Q: What does DFT-LDA give for 1T-tin(IV) selenide (+0.5% uniaxial strain along [11-20])?
A: The theoretical smallest direct gap is 0.646 eV.
Measurements on unstrained SnSe2 (P-3m1) find a smallest direct gap of 1.62 eV (optical measurement).

Q: What does PBE+D3 give for B3 aluminum arsenide?
A: The theoretical smallest direct gap is 1.890 eV.
When it is measured, the smallest direct gap is 3.0 eV (300 K).

Q: What does GW (G0W0 from PBEsol) give for bismuth scandate (BiScO3) (#161) (-1% biaxial strain in the (0001) plane)?
A: The theoretical smallest direct gap is 4.090 eV.

Task: estimate the PBEsol0 result for Sc2LaAlO6 (#146).
Answer: theoretical smallest direct gap 6.593 eV

Q: What does HSE06 hybrid DFT give for brizziite (sodium antimonate)?
A: The theoretical smallest direct gap is 4.661 eV.
In experiments on it, the band gap is 3.6 eV (ilmenite).

Q: What does HSE06@PBE give for SnSi3CGe3 (#8) (-2.25% biaxial strain in the (001) plane, other dimensions held)?
A: The theoretical smallest direct gap is 0.610 eV.

Task: estimate the HSE06@PBE result for LiPSe2 (#9).
Answer: theoretical smallest direct gap 1.525 eV

Task: estimate the HSE06@PBE result for 1T-HfS2 (P-3m1) (+0.8% biaxial strain in the (0001) plane) (remark: doubtful: the step to a band edge, which was taken from another method's bands, may not hold here).
Answer: theoretical smallest direct gap 2.807 eV

Task: estimate the PBE+D3(BJ) result for MgSn5O6 (#99) (+0.75% biaxial strain in the (001) plane).
Answer: theoretical smallest direct gap 1.559 eV

Task: estimate the HSE06 hybrid DFT result for Mg2CdZn2O5 (#160).
Answer: theoretical smallest direct gap 2.089 eV

Task: estimate the GW (G0W0 from PBE) result for zinc metasilicate (ZnSiO3) (#155) (+2% biaxial strain in the (0001) plane).
Answer: theoretical smallest direct gap 5.612 eV

Q: What does HSE06@PBE give for CdZnC4N4S4 (I-4) (+2.4% biaxial strain in the (001) plane)?
A: The theoretical smallest direct gap is 4.973 eV.

Q: What does GW (G0W0 from PBE) give for zinc(II) oxide (ZnO) (#136) (-2.25% uniaxial strain along [100])?
A: The theoretical smallest direct gap is 1.832 eV.
When unstrained ZnO (P63mc) is measured, the band gap is 3.2 eV (300 K).

Q: What does DFT (PBEsol) give for Ba2PCl (#166) (+1.6% uniaxial strain along [11-20])?
A: The theoretical smallest direct gap is 1.037 eV.

Task: estimate the DFT (PBEsol) result for Mg2Cd2SSeTe2 (#25) (+0.5% biaxial strain in the (001) plane).
Answer: theoretical smallest direct gap 1.054 eV

Task: estimate the HSE06@PBE result for β-Si3N4 (P63/m).
Answer: theoretical smallest direct gap 6.034 eV
Experimentally, Si3N4 (γ, spinel, Fd-3m) has a band gap of 5.05 eV.

Task: estimate the GW (G0W0 from PBE) result for zincblende Si0.5Ge0.5 (#216).
Answer: theoretical smallest direct gap 2.562 eV

Task: estimate the DFT (PBE) result for ordered W0.5Mo0.5O3 (#225).
Answer: theoretical smallest direct gap 0.221 eV

Task: estimate the DFT (PBEsol) result for ZrSe2 (Pbcn) (remark: doubtful: the gap is so narrow that the bands may be crossed or inverted).
Answer: theoretical smallest direct gap 0.109 eV
In experiments on ZrSe2 (P-3m1), the smallest direct gap is 1.61 eV.

Task: estimate the DFT (PBEsol) result for ordered In0.75Al0.25N (#6) (+1.5% biaxial strain in the (001) plane).
Answer: theoretical smallest direct gap 0.312 eV

Q: What does revPBE give for Cu3TeS3Cl (#160)?
A: The theoretical smallest direct gap is 0.952 eV.

Task: estimate the PBE0@PBE result for ordered Hf0.5Zr0.5S2 (#164) (at 2 GPa).
Answer: theoretical smallest direct gap 3.050 eV

Q: What does HSE06@PBE give for an atomically thin sheet of SrBrI?
A: The theoretical smallest direct gap is 5.494 eV.

Q: What does PBE0@PBE give for ordered Ga0.75Al0.25N (#156) (+0.8% uniaxial strain along [0001])?
A: The theoretical smallest direct gap is 4.241 eV.
When Ga0.75Al0.25N (alloy, P63mc) is measured, the band gap is 3.95 eV (film, 106 nm, 300 K, spectroscopic ellipsometry).